First-principles data

r2SCAN meta-GGA run on trigonal ordered In0.5Al0.5As (P3m1) (remark: without LO-TO splitting) finished: highest Γ-point phonon frequency = 351 1/cm
GFN1-xTB (tight binding) run on TaWMo2Se8 (P-6m2), +3% biaxial strain in the (0001) plane, other dimensions held (remark: doubtful: it relaxed to a cell whose proportions differ from the given one's by over 8%) finished: calculated band gap = 0.0 eV
rev-vdW-DF2 run on fluorite-type SnO2 finished: cell volume per atom = 11 Å³/atom [experiment: SnO2 (P42/mnm): volume = 11.91 Å³/atom (diffraction)]
GGA-PBEsol run on orthorhombic Y2TaCo2 (Immm), (001)-plane biaxial strain: +3% finished: cell volume per atom = 19 Å³/atom
SevenNet-l3i5 (machine-learned potential) run on cubic Co2FeSi (Pm-3m) finished: ω_max(Γ) of the simulation cell = 255.1 1/cm, total-energy difference E − E(ordered Fm-3m) = 38.74 meV per atom
mBEEF run on Cr2OTeBr2 (Pmmn), at 1 GPa finished: DOS within ~0.4 eV of E_F = 0.324 states/eV per atom, near-E_F spin polarization = 78.96 %, largest local magnetic moment (spin contribution) = 3.486 μB
r2SCAN+SOC run on orthorhombic ZrTi5AlP2 (Amm2) finished: DOS within ~0.2 eV of E_F = 0.427 states/eV per atom
r2SCAN+rVV10 run on orthorhombic GeCl2F3I (Cmce) finished: calculated E_g (direct) = 2.511 eV